First-principles data

Ti₂VBi (space group P4/mmm, tetragonal); DFT (LDA); average volume per atom 16.7 Å3/atom
BaAg₅ (space group F4̄3m, cubic); DFT-PBEsol; lowest ω_opt(Γ) (< 0 if imaginary) 46.69 cm⁻¹
VCr2W3Pt6 (space group C2/m); DFT-PBEsol; ν (Hill average) 0.262; vL (polycrystal) 5.170 km/s; polycrystalline shear wave velocity 2.934 km/s; elastic Debye temperature θD 399.3 K
Pd₉AlIn₂ (space group Immm, orthorhombic); PET-MAD-S 1.6 (machine-learned potential); average volume per atom 15.5 Å3/atom
Ti₃Mo₃C₄N₂ (space group P4mm, tetragonal); HISS; calculated band gap 0.00 eV
ScAl₃N₄ (space group R3m, rhombohedral), +1.5% biaxial strain in the (0001) plane, other dimensions held; DFT-PBEsol; E(ε) − E(0) 6.853 meV per atom; average of the two in-plane principal stresses (tension taken as positive) 6.235 GPa
Ca2RuZnO6 (space group I4/m); DFT-PBEsol; mean density of states in a window of roughly ±0.2 eV centred on EF 0.380 states/eV per atom; spin polarization P close to the Fermi level 93.98 %; largest local magnetic moment (spin contribution) 1.079 Bohr magnetons
Fe₂AlSi (space group P4/mmm, tetragonal), -2.4% biaxial strain in the (100) plane; MS-B86bl; calculated band gap 0.00 eV
Hf₂Se₃Te (space group P3m1, trigonal), -2.25% uniaxial strain along [1-100], other dimensions held; r2SCAN+D3(BJ); mean nearest-neighbour distance 2.683 angstrom; shortest Te–neighbor distance in the first coordination shell 2.853 angstrom; longest Te bond length in the first coordination shell 2.872 angstrom
MnCoNi₄ (space group Pmm2, orthorhombic), at 10 GPa; rVV10; magnetic moment 1.02 μB per atom
Pb₃ZnSTe₃ (space group R3m, rhombohedral), on the lattice of Hg3ZnSTe3; DFT (r2SCAN); calculated band gap 0.00 eV
ZnAg3 (space group Pm-3m); DFT-PBEsol (remark: without LO-TO splitting); ω_max(Γ) 179 cm⁻¹
TiSnTaSe₆ (space group P3m1, trigonal), -2% biaxial strain in the (10-10) plane; rev-vdW-DF2; mean density of states in a window of roughly ±0.2 eV centred on EF 0.354 states/eV per atom
Ru5Ge (space group P2/m), -1% uniaxial strain along [010]; hybrid DFT (HSE06); mean density of states in a window of roughly ±0.2 eV centred on EF 0.733 states/eV per atom; E(ε) − E(0) 1.189 meV per atom; uniaxial stress σ (positive in tension) -2.599 GPa
Cd₄HgTe₅ (space group R3m, rhombohedral), +4.5% shear strain between [11-20] and [0001]; DFT-PBEsol; calculated band gap 0.15 eV; vs experiment: unstrained Cd4HgTe5 (alloy, F-43m): band gap 1.05 eV (300 K, optical transmission)
27R-silicon carbide (space group R3m, rhombohedral), +1.6% biaxial strain in the (0001) plane, other dimensions held; EDIP (force field); E(ε) − E(0) 9.286 meV per atom; average of the two in-plane principal stresses (tension taken as positive) 8.789 GPa
Li₂SiSSe₂ (space group Cmc2₁, orthorhombic); DFT-PBEsol; effective mass of electrons 0.52 mₑ
TaVS₅ (space group P1̄, triclinic); DFT (LDA); mean density of states in a window of roughly ±0.4 eV centred on EF 0.515 states/eV per atom
MgCd₂Se₃ (space group Cmc2₁, orthorhombic), +2% biaxial strain in the (001) plane; hybrid DFT (HSE06); unit-cell parameter a 13.17 angstrom; unit-cell parameter b 7.602 angstrom; lattice parameter c 6.887 angstrom; ρ 4.684 g/cm3; mean nearest-neighbour distance 2.622 angstrom; shortest Cd–neighbor distance in the first coordination shell 2.673 angstrom
MoVS₃Se (space group P3m1, trigonal); r2SCAN+D3(BJ); calculated band gap 0.00 eV
mercury sulfide (HgS) (space group R3m, rhombohedral); vdW-DF-C09; average volume per atom 26.1 Å3/atom; vs experiment: HgS (F-43m): volume 25.05 Å³/atom (diffraction)
CaCdSi (space group Cmcm, orthorhombic); SG4; mean density of states in a window of roughly ±0.4 eV centred on EF 0.229 states/eV per atom
AlBr₂ (space group C2/m, monoclinic); HSE06+D3; calculated direct band gap 4.532 eV
hexagonal close-packed rhodium, at 4 GPa; hybrid DFT (HSE06) (remark: doubtful); mean Fermi velocity ⟨vF⟩ 4.837 10⁵ m/s